First-principles data

When SrHgSn (P63mc) (+1% uniaxial strain along [0001]) is calculated with HSE06 hybrid DFT (remark: without LO-TO splitting), the ω_max(Γ) is 137 cm^-1.
When CuBS2 (I-42d) (+1.5% biaxial strain in the (100) plane) is calculated with r2SCAN meta-GGA (remark: without LO-TO splitting), the ω_max(Γ) is 640 cm^-1.
We ran MACE-MPA-0 (machine-learned potential) on SnGe7Si4 (P1) (+1.6% biaxial strain in the (001) plane) (remark: without LO-TO splitting) and found that its ω_max(Γ) is 384 cm^-1.
We ran r2SCAN meta-GGA on zinc-blende CdO (at 3 GPa) (remark: without LO-TO splitting) and found that its ω_max(Γ) is 361 cm^-1. In experiments on CdO (rocksalt, Fm-3m) at ambient pressure, the highest zone-centre phonon is 262 cm⁻¹ (infrared measurements).
When Rb2TeBr4 (I4/mmm) (on the lattice of Rb2SeBr4) is calculated with DFT (PBEsol) (remark: without LO-TO splitting), the ω_max(Γ) is 166 cm^-1.
When ZrCuGaAl (Pmmm) is calculated with r2SCAN meta-GGA (remark: without LO-TO splitting), the ω_max(Γ) is 339 cm^-1.
We ran GFN1-xTB (tight binding) on Sn3Ge8Si (P3m1) (remark: without LO-TO splitting) and found that its ω_max(Γ) is 321 cm^-1.
When SbOCl2Br (C2/m) is calculated with vdW-DF-C09 (remark: without LO-TO splitting), the ω_max(Γ) is 646 cm^-1.
When beta-Ge3N4 (P63/m) (at 15 GPa) is calculated with r2SCAN meta-GGA (remark: without LO-TO splitting), the ω_max(Γ) is 994 cm^-1. Measurements on Ge3N4 (Fd-3m) at ambient pressure find a highest zone-centre phonon of 854 cm⁻¹ (polycrystal, Raman).
We ran DFT (PBEsol) on KNa2POS3 (Cm) (+4.5% biaxial strain in the (001) plane) (remark: without LO-TO splitting) and found that its ω_max(Γ) is 998 cm^-1.
When Ti2CuGe (P4/mmm) is calculated with HSEsol (remark: without LO-TO splitting), the ω_max(Γ) is 346 cm^-1.
We ran DFT (PBEsol) on Si3CGe2 (I-4m2) (-2.4% uniaxial strain along [110]) (remark: without LO-TO splitting) and found that its ω_max(Γ) is 579 cm^-1.
We ran DFT (PBEsol) on La2Ni8PtSi (Immm) (remark: without LO-TO splitting) and found that its ω_max(Γ) is 370 cm^-1.
When TiPt2In (P4/mmm) (on the lattice of ScPt2In) is calculated with r2SCAN meta-GGA (remark: without LO-TO splitting), the ω_max(Γ) is 252 cm^-1.
We ran rVV10 on Ga2Sb2Te5Se (Cm) (remark: without LO-TO splitting) and found that its ω_max(Γ) is 229 cm^-1.
When In5AlP3As3 (P3m1) is calculated with PET-OMat-S (machine-learned potential) (remark: without LO-TO splitting), the ω_max(Γ) is 345 cm^-1.
We ran optPBE-vdW on Ag2HgGeS3Te (Cm) (+3% biaxial strain in the (001) plane, other dimensions held) (remark: without LO-TO splitting) and found that its ω_max(Γ) is 307 cm^-1.
When TaSi (P213) is calculated with PET-OMAD-S (machine-learned potential) (remark: without LO-TO splitting), the ω_max(Γ) is 416 cm^-1.
We ran r2SCAN meta-GGA on Cd3BeSe4 (R3m) (remark: without LO-TO splitting) and found that its ω_max(Γ) is 527 cm^-1.
We ran PET-OMAD-S (machine-learned potential) on In4AlP5 (I-4m2) (remark: without LO-TO splitting) and found that its ω_max(Γ) is 407 cm^-1.
When Hf2RhPt3 (P4mm) is calculated with HSE06 hybrid DFT (remark: without LO-TO splitting), the ω_max(Γ) is 183 cm^-1.
When SrAl4O7 (C2/c) is calculated with DFT (PBEsol) (remark: without LO-TO splitting), the ω_max(Γ) is 936 cm^-1.
When COS (R3m) is calculated with DFT-LDA (remark: without LO-TO splitting), the ω_max(Γ) is 2074 cm^-1. Experimentally, COS (R3m) has a highest zone-centre phonon of 2004 cm⁻¹ (film, 65 K, infrared transmission at normal incidence).
When B5PAs3Sb (R3m) is calculated with r2SCAN meta-GGA (remark: without LO-TO splitting), the ω_max(Γ) is 766 cm^-1.
When fergusonite YTaO4 (C2/c) (at 4.5 GPa) is calculated with HSE06 hybrid DFT (remark: without LO-TO splitting), the ω_max(Γ) is 843 cm^-1. In experiments on YTaO4 (C2/c) at ambient pressure, the highest zone-centre phonon is 825 cm⁻¹ (powder, Raman at room temperature).
When HfTe2 (R-3m) is calculated with optB88-vdW (remark: without LO-TO splitting), the ω_max(Γ) is 182 cm^-1.
We ran r2SCAN meta-GGA on cubic Hf3N4 (I-43d) (+1.5% uniaxial strain along [110]) (remark: without LO-TO splitting) and found that its ω_max(Γ) is 701 cm^-1.
When NbPt3 (Pm-3m) is calculated with PET-OMAD-S (machine-learned potential) (remark: without LO-TO splitting), the ω_max(Γ) is 163 cm^-1.
When AuIn2Pd2Sb (R-3m) is calculated with DFT (PBEsol) (remark: without LO-TO splitting), the ω_max(Γ) is 181 cm^-1.
We ran HSE12s on BaAg3Si (R3m) (remark: without LO-TO splitting) and found that its ω_max(Γ) is 275 cm^-1.
We ran DFT (PBEsol) on Ba2SrAs2 (P-3m1) (remark: without LO-TO splitting) and found that its ω_max(Γ) is 144 cm^-1.
We ran r2SCAN meta-GGA on SrIn2P2 (R-3m) (on the lattice of CaIn2P2) (remark: without LO-TO splitting) and found that its ω_max(Γ) is 295 cm^-1.